Computed values

| compound | symmetry | system | theory | remark | result | expt. |
|---|---|---|---|---|---|---|
| V$_{8}$CP | P4/mmm, no. 123 | at 6 GPa | DFT (r2SCAN) | - | computed band gap 0.00 eV | - |
| Ga$_{3}$In$_{3}$N$_{4}$As$_{2}$ | Cm, no. 8 | - | PET-OMat-S (machine-learned potential) | - | lowest optical phonon at the zone centre (negative if imaginary) 55.09 cm⁻¹ | - |
| tungsten (W) | - | - | DFT-PBE | - | elastic constant C44 144.8 GPa | C44 151 GPa (bcc, single crystal, 298 K) |
| YLaSiGeO7 | P1 | +3.6% biaxial strain in the (010) plane | MACE-MPA-0 (machine-learned potential) | - | energy relative to the unstrained cell 17.46 meV/atom; mean in-plane stress, positive in tension 5.163 GPa | - |
| SnSi2Ge3 | I-4m2 | - | GFN1-xTB (tight binding) | - | shear modulus (Hill average) 31.49 GPa; Young's modulus (Hill average) 82.62 GPa; elastic constant C11 123.0 GPa; elastic constant C12 40.64 GPa; elastic constant C13 57.52 GPa; elastic constant C33 101.6 GPa | - |
| CsGeClI2 | P4/mmm | - | DFT (r2SCAN) | - | computed smallest direct gap 0.556 eV | - |
| GeSnSe$_{4}$ | Imma, no. 74 | - | DFT-PBE | doubtful | density of states within about 0.4 eV of the Fermi level 0.270 states/eV per atom | - |
| stishovite (SiO2) | P42/mnm | -1.2% uniaxial strain along [110] | DFT-PBEsol | without LO-TO splitting | highest zone-center phonon frequency 940 cm-1 | unstrained SiO2 (P42/mnm): highest zone-centre phonon 966.2 cm⁻¹ (Raman) |